Calculated properties

crystal, space group, system, functional, remark, result, lab value
hexagonal N₅Ta₂W₃, No. 187, at the lattice parameters of V₂W₃N₅, PBE, -, "near-Fermi-level density of states (DOS, window half-width ≈ 0.2 eV) 0.316 states/eV per atom", -
In3GaSb4, P-43m, -, PBEsol, doubtful, frequency of the lowest Γ-point optical mode (negative values denote imaginary frequencies) 36.33 cm^-1, -
orthorhombic cadmium titanium oxide, No. 74, -, PBE0, -, computed minimum direct band gap 4.217 eV, "CdTiO3 (Pnma): band gap = 2.8 eV (powder, diffuse reflectance)"
Si2GeO6, C222, +0.75% biaxial strain in the (001) plane, rigid-ion Morse (force field), -, strain energy Es 0.681 meV per atom; mean in-plane stress σ∥ (positive = tensile) 0.973 GPa, -
orthorhombic CoGa₈Rh₂Y₃, No. 71, -, PBE, -, ΔHf -0.6 eV atom⁻¹, -
tetragonal CuNi₃, No. 139, -, BLYP, -, "near-Fermi-level density of states (DOS, window half-width ≈ 0.2 eV) 1.249 states/eV per atom; Fermi velocity averaged over the Fermi surface 2.127 10⁵ m/s; spin polarisation near the Fermi level -68.38 %; largest local magnetic moment (spin contribution) 0.521 μ_B", -
MnSe2, Pa-3, -, r2SCAN, doubtful, cell volume per atom 22 Å³ per atom, -
HfZrMo2N4, P-6m2, +2% biaxial strain in the (0001) plane, PBE, -, strain perpendicular to the (0001) plane -1.052 %, -
tetragonal Br₆KRbSe, No. 131, -, PBE, -, ΔE relative to the I4̄m2 configuration -0.167 meV per atom, -
orthorhombic ordered Cd₀.₈Hg₀.₂Te, No. 44, [100] axis strained uniaxially by +0.5%, r2SCAN, -, cell volume per atom 35 Å³ per atom, -
tetragonal C₃HfTa₂, No. 139, -, rSCAN, -, "near-Fermi-level density of states (DOS, window half-width ≈ 0.2 eV) 0.271 states/eV per atom", -
tetragonal MnPdPt₂, No. 99, -, MACE-MPA-0 (machine-learned potential), -, modulus of rigidity (Hill average) 63.51 GPa; Young's modulus E in the Hill approximation 171.3 GPa; elastic stiffness c11 279.6 GPa; elastic stiffness c12 112.2 GPa; elastic stiffness c13 169.5 GPa; elastic stiffness c33 242.7 GPa, -